Within PBE+D3, Bi4Sb4S6Te3Se3 in Pm, No. 6 is found to have a volume per atom of 28 Å³/atom.

Within PET-OMAD-S+D3(BJ) (machine-learned potential), SiGe5N8 in I-4, No. 82 is found to have a vL (polycrystal) of 7.858 km/s, a transverse wave speed cT in a polycrystalline solid of 4.304 km/s and a Debye temperature from elastic constants of 645.9 K.

Within PBEsol, Ga_Cd in Mg2CdZn3O6 in P3m1, No. 156 (1 of 4 replaced) (remark: doubtful: it includes the strain energy of another functional's geometry) is found to have a ΔE_sub of 0.0 eV.

Pd4Ni2SnGe2 in Pm was studied in r2SCAN, where its mass density equals 10.11 g/cm³, its average distance from each atom to its closest neighbor equals 2.475 Å, its unit cell dimension a equals 6.496 Å, its b equals 3.568 Å, its unit cell dimension c equals 6.523 Å and its β (conventional cell) equals 118.7 °.

Within PBE, the (100) surface plane of Rh3Co2Al5 in C2/m, No. 12 (film thickness 18.0 Å) is found to have an average distance from each atom to its closest neighbor of 2.490 Å, a distance between the top and bottom atomic planes of the slab of 16.75 Å and a minimum distance between any two atoms of 2.424 Å.

ScV4N5 in P4/mmm, No. 123 was studied in r2SCAN, where its theoretical E_gap equals 0.0 eV.

Within PBE, the (001) surface of B20 RuGe in P213 (4.8 Å film) is found to have a work function φ of 4.6 eV.

Hf3Ti3NiAl2 in Amm2, No. 38 was studied in SevenNet-0 (machine-learned potential), where its formation energy from the elements equals -0.3 eV per atom.

Within optB88-vdW, Ge_Si in PtPdSi in I-4m2, No. 119 (1 of 8 replaced) is found to have a density of electronic states g(E) within roughly 0.4 eV on either side of the Fermi level of 0.425 states/eV per atom.

Within optB88-vdW, WMoTe4 in P-6m2, No. 187 is found to have an elastic stiffness coefficient c13 of 11.21 GPa, an elastic stiffness coefficient c33 of 40.47 GPa and an elastic stiffness coefficient c44 of 13.48 GPa.

Within PBEsol, the (110) surface plane of half-Heusler TiPtGe in F-43m, No. 216 (film thickness 8.4 Å) is found to have a conduction band minimum below the vacuum level of 4.3 eV.

Within r2SCAN, neutral v_Bi (site 3 of 3) in nevskite (bismuth monoselenide) (36-site supercell, μ_Se at the Se-rich limit) (remark: doubtful: it includes the strain energy of another functional's geometry) is found to have a formation enthalpy of 1.6 eV.

Within PBE, the (100) surface plane of SrI2 (strontium iodide) in Pnma, No. 62 (film thickness 18.9 Å) is found to have a conduction band minimum below the vacuum level of 2.4 eV.

Measurements on undoped B6P (rhombohedral, R-3m) find a band gap of 3.4 eV (298 K, indirect). C_P in B6P (boron subphosphide) in R-3m, No. 166 (1 of 4 replaced) was studied in HSE06+D3(BJ), where its theoretical largest eigenvalue gap in the neighborhood of the Fermi level equals 3.213 eV and its theoretical HOMO-LUMO energy gap ΔEHL equals 0.000 eV.

Within PBE, a two-dimensional structure of Y4C4I3Br is found to have an E_mix (reference: YCBr and YCI sheets of the same type) of 1.182 meV atom⁻¹.

Within optB86b-vdW, TiAg in P4/nmm is found to have a theoretical E_gap of 0.0 eV.

The (001) surface plane of YN (yttrium nitride) in Fm-3m, No. 225 (film thickness 9.6 Å) was studied in LDA, where its E_surf equals 1.2 J m⁻².

Within r2SCAN+rVV10, the (100) surface of TiW2 in Fmmm (4.8 Å film) is found to have a work function φ of 3.7 eV.

Within PBE, the (11-20) surface plane of ZnGeN2 (zinc germanium nitride) in R3m, No. 160 (film thickness 9.6 Å) (remark: doubtful: it includes the strain energy of another functional's geometry) is found to have an E_surf of 1.1 J m⁻².

Within PBEsol, Sb_Nb in TaNb2C3 in P-3m1, No. 164 (1 of 8 replaced) is found to have a ΔE_sub of 6.0 eV.

A neutral In vacancy in Sn3In in Pm-3m (32-atom cell) was studied in PBE, where its mean radial displacement of the defect's first coordination shell (positive outward) equals -0.044 Å and its maximum host-atom displacement equals 0.044 Å.

In the lab, Co (Fm-3m) shows a volume of 11.13 Å³/atom (291 K, diffraction). Co (cobalt) in Fd-3m, No. 227 was studied in PBEsol, where its volume per atom equals 11 Å³/atom.

MgCdZnO3 in P3m1, No. 156 was studied in PBE, where its unit cell dimension a equals 3.140 Å and its unit cell dimension c equals 7.808 Å.

A two-dimensional structure of SnBiSbTe4 in R3m, No. 160 (2L) was studied in rev-vdW-DF2 (remark: doubtful), where its IP equals 5.0 eV.